Simulation summary

tetragonal FeGa4Rh5 [P4/mmm, No. 123] / PET-OMat-S (machine-learned potential) / elastic constant C44 76.98 GPa / Poisson's ratio (Hill average) 0.338 / longitudinal speed of sound in a polycrystal 5.097 km/s / transverse speed of sound in a polycrystal 2.522 km/s / elastic Debye temperature 350.5 K
In2AuCoSb2 [R-3m], (11-20) surface, 6.7 Å film / r2SCAN meta-GGA / density of states within about 0.2 eV of the Fermi level 0.545 states/eV per atom
HfFeP [Pnma], (100) surface, 6.2 Å film / GGA-PBEsol / work function 4.7 eV
rhombohedral CaCl3Rb(11-20) surface [R3c, No. 161], 15.1 Å slab / BEEF-vdW (remark: doubtful: it includes the strain energy of another functional's geometry) / surface energy 0.3 J/m²
Nb3Si2 [P4/mbm], Ir substituting for Nb (6-fold site), 1 in 18 / r2SCAN meta-GGA / lattice constant a 6.761 Å / lattice constant c 3.457 Å / mean distance from the doped site to its 6 nearest neighbours 2.523 Å / change in volume per atom -0.503 %
cubic AgMgSn(110) surface [F-43m, No. 216], 9.1 Å slab / DFT-LDA (remark: doubtful: it includes the strain energy of another functional's geometry) / surface energy 1.0 J/m²
TiSiC2 [Pmc21] / GGA-PBEsol / computed band gap 0.0 eV
rhombohedral Al2PtSr [R-3m, No. 166], neutral antisite Pt on the Al sublattice, periodic cell with 32 atoms / GGA-PBEsol / density of states within about 0.4 eV of the Fermi level 0.537 states/eV per atom
orthorhombic Ni5Pt6Si(010) surface [Cmmm, No. 65], 5.8 Å slab / r2SCAN meta-GGA / surface energy 2.3 J/m²
monoclinic Cl6Hg3Se2Zr [P21/c, No. 14] / rVV10 / lattice constant a 6.550 Å / lattice constant b 7.583 Å / lattice constant c 13.37 Å / β of the conventional cell 92.96 °; vs experiment: a = 6.633, c = 13.113 Å (diffraction, on the paper's own axes)
rhombohedral TeZn [R-3m, No. 166], nanosheet, N = 2 layers / HISS / electron effective mass 0.12 electron masses
monoclinic AsLaP(010) surface [P21/c, No. 14], 13.4 Å slab / r2SCAN meta-GGA / surface energy 0.8 J/m²
Sc4MoAl3 [I4/mmm], neutral Sc-on-Al antisite (8-fold site), 32-atom cell, from the pure elements / SevenNet-l3i5 (machine-learned potential) / formation energy 1.3 eV
TiTaC2 [P-3m1] / SevenNet-l3i5 (machine-learned potential) / volume 11 Å³ per atom
Ta4NiAl [P4/mcc], Ge substituting for Al, 1 in 4 / PBEsol+DMFT / largest lasting moment of a d shell in the paramagnet 0.065 μB / largest instantaneous moment of a d shell 1.089 μB
trigonal CoCuSn2(10-10) surface [P-3m1, No. 164], 10.3 Å slab / DFT-LDA / density of states within about 0.2 eV of the Fermi level 0.772 states/eV per atom
NdP5 [P21/m] / r2SCAN meta-GGA / magnetic moment 0.5 μB per atom
trigonal Sb2Se6Sn3(10-10) surface [P-31m, No. 162], 12.1 Å slab / HSE06 hybrid DFT (remark: doubtful: this k-mesh is coarse for a metal) / work function 4.5 eV
CrW, film with its surfaces parallel to the (001) planes, about 12 Å thick, with tantalum in place of the outermost tungsten / r2SCAN meta-GGA / density of states within about 0.2 eV of the Fermi level 1.060 states/eV per atom
monoclinic S4Tl4Zr [C2/m, No. 12], O-for-S substitution (2-fold site), substitution level 1/12 / MACE-MPA-0 (machine-learned potential) (remark: doubtful: it includes the strain energy of another functional's geometry) / substitution energy -2.2 eV
tetragonal LaPdRuSi2 [I-4m2, No. 119], Zr-for-La substitution, substitution level 1/9 / rev-vdW-DF2 / density of states within about 0.4 eV of the Fermi level 0.540 states/eV per atom
tetragonal BaNi2SbSn [P4/nmm, No. 129] / GGA-PBEsol / density of states within about 0.4 eV of the Fermi level 0.691 states/eV per atom
L10 IrV [P4/mmm, No. 123], Pt-for-Ir substitution, substitution level 1/16 / HSE06 hybrid DFT (remark: doubtful: the cells may differ in a second way, such as a distortion that only some of them made, so their differences needn't come from the stated change) / density of states within about 0.4 eV of the Fermi level 0.605 states/eV per atom
chalcopyrite BCuSe2, Pd-for-Cu substitution, 25% Pd substitution / PBEsol+DMFT / largest lasting moment of a d shell in the paramagnet 0.088 μB / largest instantaneous moment of a d shell 0.532 μB